Task: estimate the HSE06 result for HfTiO4 (I-4m2, no. 119).
Answer: calculated lowest direct bandgap 3.984 eV

Q: What does PBE give for the (0 0 1) surface of low cristobalite (SiO2) (8.8 Å slab)?
A: The calculated lowest direct bandgap is 3.598 eV.
As measured, bulk SiO2 (P42/mnm) has an optical gap of 8.75 eV (single crystal, 290 K, optical absorption threshold).